{"formula": "PbVCSn", "sg": "P3m1", "xc": "PBE", "crystal density [g/cm3]": 7.637, "mean nearest-neighbour distance [Å]": 2.239, "a [Å]": 3.508, "unit cell dimension c [Å]": 7.932}
{"formula": "Cu₅Co₃", "sg": "P6̄m2", "xc": "r2SCAN", "DOS near EF (about ±0.2 eV) [states/eV per atom]": 0.715, "spin polarization near EF [%]": -59.81, "highest spin magnetic moment among all atomic sites [μB]": 1.888}
{"formula": "FeCo₆Pt", "sg": "P4/mmm", "case": "(110) in-plane biaxial strain of +1.5%, no out-of-plane cell relaxation", "xc": "revPBE", "DOS near EF (about ±0.2 eV) [states/eV per atom]": 1.142, "spin polarization near EF [%]": -70.48, "highest spin magnetic moment among all atomic sites [μB]": 2.560}
{"formula": "CsAgO", "sg": "I4/mmm", "case": "(001) biaxial strain, ε = -1%", "xc": "HSE06", "calculated direct band gap [eV]": 2.784}
{"formula": "hcp magnesium metal", "sg": "P6₃/mmc", "case": "(101̄0) biaxial strain, ε = -1.5%", "experimental value": "unstrained Mg (P63/mmc): volume 23.24 Å³/atom (diffraction)", "xc": "PET-OMAD-S (machine-learned potential)", "atomic volume [Å^3/atom]": 22}
{"formula": "ZrN (zirconium mononitride)", "sg": "P6₃/mmc", "case": "uniaxial strain ε = +0.5% along [0001]", "xc": "SevenNet-0 (machine-learned potential)", "remark": "without LO-TO splitting", "top zone-centre optical mode [cm^-1]": 373}
{"formula": "WMo₃S₈", "sg": "Imm2", "case": "(010) biaxial strain, ε = -2%", "xc": "PBE+D3(BJ)", "d_max from S to its first coordination shell [Å]": 2.393, "strain component in the direction normal to (010) [%]": 0.683}
{"formula": "Ge₄OS₃", "sg": "Pm", "case": "-2.4% [010] uniaxial strain, lateral dimensions fixed", "xc": "rev-vdW-DF2", "strain energy [meV per atom]": 3.924, "uniaxial normal stress (compression negative) [GPa]": -2.582}
{"formula": "MoWS₂Se₂", "sg": "P6̄m2", "xc": "optB86b-vdW", "heat of formation [eV per atom]": -0.8}
{"formula": "Sc₃AlGaN₅", "sg": "Imm2", "case": "(010) in-plane biaxial strain of +2.25%, no out-of-plane cell relaxation", "xc": "r2SCAN", "remark": "without LO-TO splitting", "top zone-centre optical mode [cm^-1]": 653}
{"formula": "Ga₂AlNAs₂", "sg": "P3m1", "xc": "PBEsol+D3(BJ)", "DOS near EF (about ±0.2 eV) [states/eV per atom]": 0.106}
{"formula": "Bi₂Te₂Se", "sg": "R3m", "case": "uniaxial strain ε = -1.6% along [11̄00]", "experimental value": "unstrained Bi2Te2Se (kawazulite, rhombohedral tetradymite-type, R-3m): band gap 0.3 eV (single crystal, 295 K, infrared reflectance with Kramers-Kronig analysis)", "xc": "PBE+D3(BJ)", "calculated band-gap energy [eV]": 0.4}
{"formula": "CdI2-type hafnium disulphide", "case": "(0001) biaxial strain, ε = +1.5%", "xc": "PBE+D3(BJ)", "orientationally averaged effective hole mass (harmonic average) [m0]": 0.663, "strain energy [meV per atom]": 4.306, "half-trace of the in-plane stress tensor (compression negative) [GPa]": 2.408}
{"formula": "LaAu", "sg": "Cmcm", "xc": "vdW-DF2", "remark": "doubtful: the pseudopotential, basis or grid may have caused an error; without LO-TO splitting", "top zone-centre optical mode [cm^-1]": 112}
{"formula": "Nb2CN", "sg": "Pmmm", "case": "Pmmm order", "xc": "r2SCAN", "calculated band-gap energy [eV]": 0.0}
{"formula": "Ru₂Nb₃N₅", "sg": "R3̄m", "xc": "PBE", "DOS near EF (about ±0.2 eV) [states/eV per atom]": 0.338}